Compound; Symmetry; Case; Theory; Remark; Result; observed
ordered HfS0.5SeTe0.5; P3m1, #156; Br dopant on a Te site (Br(Te)), 11.1% Br-doped; r2SCAN+D3(BJ); doubtful; D(E) averaged from about 0.4 eV below to about 0.4 eV above E_F 0.142 states/eV per atom; -
RhNiAs; P4/nmm; (100) surface, 7.1 Å film; r2SCAN meta-GGA; -; D(E) averaged from about 0.2 eV below to about 0.2 eV above E_F 0.586 states/eV per atom; -
platinum(II) sulfide; -; (101) thin film, around 9 Å in thickness; DFT (PBEsol); -; EA 5.13 eV; -
2H-aluminum phosphide; -; Si dopant on a P site (Si(P)), 1 of 18 replaced; PET-OMat-S (machine-learned potential); -; substitutional energy 2.29 eV; -
LaSnPb2; P4/mmm, #123; -; DFT (PBE); -; "calculated density 9.327 g/cm³; mean distance to the closest neighbouring atom 3.477 Å; a-axis lattice constant 4.917 Å; c-axis length 4.949 Å; average distance d_avg from Pb to the 12 nearest atoms 3.484 Å; average distance d_avg from Sn to the 12 nearest atoms 3.484 Å"; -
VMoC; I-4m2, #119; -; PET-OMAD-S (machine-learned potential); -; lowest Γ-point phonon frequency excluding acoustic modes (imaginary reported as negative) 142.6 cm^-1; -
alpha-gallium(III) oxide (0001) surface; R-3c, #167; 6.7 Å thick film; HSE06@PBE; -; computed smallest valence-to-conduction band gap at the same k-point 4.931 eV; bulk Ga2O3 (α (corundum), R-3c): smallest direct gap 5.3 eV
Sr2ZrMnO6; P4/mmm, #123; -; DFT-LDA; -; volume per atom 12.3 A^3/atom; -
CuSnO2; P4mm, #99; two-dimensional (2D) nanosheet, 2 monolayers; PBE+D3(BJ); doubtful; D(E) averaged from about 0.2 eV below to about 0.2 eV above E_F 0.309 states/eV per atom; -
PZO; Amm2, #38; -; DFT-LDA; -; volume per atom 14.1 A^3/atom; volume 14.36 Å³/atom (diffraction)
tetradymite-type Bi2Se2Te; -; -; PBE+D3(BJ); -; conduction-band effective mass 0.12 m₀; -
Na2ClF; P4/mmm; (110) surface, 8.0 Å film; DFT (PBE); -; valence band maximum below the vacuum level 6.70 eV; -
cadmium oxide (001) surface; Fm-3m, #225; 9.4 Å thick film; DFT (PBEsol); -; surface energy 0.68 J m⁻²; CdO (Fm-3m): mean surface energy 0.5 J/m² (rough surface enthalpy from heat of dissolution of powder, heat of solution calorimetry)
indium(III) sulfide; R-3m, #166; two-dimensional (2D) nanosheet, 3 monolayers; r2SCAN+D3(BJ); -; EA 5.86 eV; -
Ni3PdPt2Si3; Amm2; -; DFT (PBE); -; "calculated density 10.53 g/cm³; mean distance to the closest neighbouring atom 2.413 Å; a-axis lattice constant 3.274 Å; unit-cell parameter b 11.32 Å; c-axis length 6.440 Å; average distance d_avg from Pd to the 4 nearest atoms 2.396 Å"; -
ZnS; R3m; (11-20) surface, 9.6 Å film; DFT (PBE); -; "mean distance to the closest neighbouring atom 2.308 Å; film thickness t from the outermost nuclear positions 7.963 Å; smallest interatomic separation 2.260 Å"; -